DFT results

[r2SCAN+D3(BJ)] A7 P (R-3m, No. 166), -2% (0001) biaxial strain: perpendicular strain ε⊥ along the (0001) normal = 1.482 %
[PET-OMat-S (machine-learned potential)] LiBa2CuAs2 (P-6m2): bulk modulus K = 44 GPa
[PET-MAD-S 1.6 (machine-learned potential)] AlIn4As2Sb3 (Imm2, No. 44): Debye temperature ΘD from the average sound velocity = 225.6 K
[HSE06] NaLiZnS2 (sodium lithium zinc sulfide) (P3m1, No. 156): calculated electronic band gap = 3.0 eV; vs lab value: NaLiZnS2 (alloy, P-3m1): band gap = 3.41 eV (UV-Vis transmission)